At the PBE+D3(BJ) level, ReMoS2Se2 in P-6m2 shows a cell volume per atom of 18.7 Å^3/atom. According to SevenNet-0 (machine-learned potential), Zr2SrPbO6 in Fm-3m has a cell volume per atom of 14.9 Å^3/atom. According to PBEsol, TiZrPb2O6 in Pmm2 has a cell volume per atom of 13.6 Å^3/atom. When Rb2S (Fm-3m) is measured, the volume is 37.31 Å³/atom (diffraction). According to MACE-MPA-0 (machine-learned potential), Ni2In-type Rb2S has a cell volume per atom of 34.0 Å^3/atom.